First-principles data

| Compound | Symmetry | Case | Functional | Remark | Formation energy [eV atom⁻¹] | experimental value |
|---|---|---|---|---|---|---|
| AlB2-type MgB2 | P6/mmm | - | DFT (PBEsol) | - | -0.1 | formation enthalpy = -51.5 kJ/mol (calorimetry) |
| LaCN2F | P2_1/m, #11 | - | PET-MAD-S 1.6 (machine-learned potential) | - | -1.9 | - |
| TaMo3S4Se4 | Pm, #6 | sheet, 1L nanosheet | r2SCAN+D3(BJ) | - | -0.9 | - |
| BaScAu | P4/nmm, #129 | - | AM05 | doubtful: it includes the strain energy of another functional's geometry | -0.5 | - |
| MgCuAgI4 | I-4, #82 | - | PBEsol+D3(BJ) | - | -0.8 | - |
| PdZn3 | I4/mmm, #139 | - | DFT (PBEsol) | - | -0.4 | - |
| CoCu4Al5 | C2/m, #12 | - | DFT (PBEsol) | - | -0.3 | - |
| Sr2AsBr | I4_1/amd, #141 | - | SOGGA | - | -1.6 | - |
| Ti4Au4AlTl3 | P-43m, #215 | - | hybrid DFT (HSE06) | - | -0.2 | - |
| ordered Sb2S0.5Te2.5 | Pm, #6 | - | vdW-DF-cx | doubtful: it includes the strain energy of another functional's geometry | -0.1 | - |
| Ca2N2S | C2/c, #15 | - | DFT (r2SCAN) | - | -1.3 | - |
| NaScBi2O6 | R3, #146 | - | WC | doubtful: it includes the strain energy of another functional's geometry | -1.8 | - |
| CuAg3 | P6_3/mmc, #194 | - | optB88-vdW | - | 0.1 | - |
| ordered W0.5Mo0.5S2 | Pc, #7 | sheet, 1L nanosheet | rev-vdW-DF2 | - | -0.9 | - |
| VIr2Se6 | C2/m | - | N12 | doubtful: it includes the strain energy of another functional's geometry | -0.3 | - |
| Sr2Ir | Fm-3m, #225 | - | hybrid DFT (HSE06) | doubtful: it includes the strain energy of another functional's geometry | 0.0 | - |